Task: estimate the r2SCAN result for HfB2O5 in P21/c.
Answer: elastic shear modulus 147 GPa and Young's modulus (Y) 367 GPa

Task: estimate the r2SCAN result for niobium pentoxide in Pmmn, no. 59.
Answer: elastic shear modulus 56 GPa and Young's modulus (Y) 150 GPa
In experiments on Nb2O5 (P2/m), the shear modulus is 58.5 GPa (polycrystal, 295 K, sonic resonance). In experiments on Nb2O5 (phase not stated), the Young's modulus is 150 GPa (ceramic, 293 K, hot pressed, approximate value).

Q: What does r²SCAN+rVV10 give for Ga6SnTe10 in C2, no. 5?
A: The elastic shear modulus is 16 GPa and the Young's modulus (Y) is 39 GPa.
As measured, Ga6SnTe10 (P3121) has a Young's modulus of 36.7 GPa (polycrystal, 97% dense, 298 K, ultrasonic).

Task: estimate the r2SCAN result for Ni2AlGe3 in C222_1, no. 20.
Answer: elastic shear modulus 83 GPa and Young's modulus (Y) 206 GPa